DFT results

HSE06@PBE gives a (110)-oriented surface of orthorhombic tridymite (silicon(IV) oxide) in C222₁ (film thickness 13.2 Å) a computed min. direct gap of 3.499 eV. Experimentally, bulk SiO2 (P42/mnm) has an optical gap of 8.75 eV (single crystal, 290 K, optical absorption threshold).

PBE+D3(BJ) gives a P-for-S substitution (site 5 of 6) in HfNbSnS₆ in P3m1 (1 in every 24 substituted) (remark: doubtful) a substitution energy of 1.5 eV.

PBEsol predicts that the (110) surface of HgMgS2 in P4/mmm (10.7 Å film) has a WF of 4.9 eV.

PBEsol predicts that the (010) surface of TaNbAl6 in C2/m (9.6 Å film) has a WF of 4.4 eV.

PBE+D4 predicts that a (010)-oriented surface of Mg₂ZnO₃ in Immm (film thickness 8.6 Å) has a computed bandgap energy of 2.4 eV.

PBEsol predicts that the (100) surface of WMo3N2 in Imm2 (6.3 Å film) (remark: doubtful) has an average DOS within approximately ±0.2 eV of the Fermi level of 0.668 states/eV per atom.

PBE predicts that AuSbO₄ in C2/c (remark: doubtful) has a directionally averaged hole effective mass (harmonic mean) of 4.088 m₀.

PBEsol predicts that Sn₃Si in P4̄m2 has a highest zone-center phonon frequency of the computed cell of 319.4 cm⁻¹ and a mixing enthalpy (reference states: Si and Sn, both in space group Fd3̄m) of 101.6 meV per atom.